Simulation summary

According to N12, AuBCa (P-6m2) has a V/N of 17.6 A^3/atom. According to EAM (force field), C15 ZrCo2 (Fd-3m) (-0.8% uniaxial strain along [001]) has a strain energy of 0.374 meV per atom and a σ_uniaxial (tensile > 0) of -1.078 GPa. According to r²SCAN, CdHg4SeTe4 (R3m) has a V/N of 34.2 A^3/atom. According to HSE06, ErLuO8V2 (I-4) has an orientationally averaged effective hole mass (harmonic average) of 2.316 m_e and a maximum local spin moment of 2.977 μB. At the PBEsol+DMFT level, BeMn3Se4 (R3m) (remark: not the ground state) shows a maximum long-time d-shell magnetic moment in the paramagnetic phase of 4.808 μB and a max. d-shell μ_inst of 4.828 μB. In experiments on MgO2 (Pa-3), the optical gap is 4.41 eV (nanostructure, UV-Vis absorption). According to mBJ, MgO2 (Pa-3) (+1.5% uniaxial strain along [001]) has a calculated direct band gap of 6.913 eV. According to HSE06, Al4HfNi5 (P4/mmm) has an E_f of -0.63 eV per atom. According to r²SCAN, Cs2H5Li3 (C2/m) has a V/N of 17.2 A^3/atom.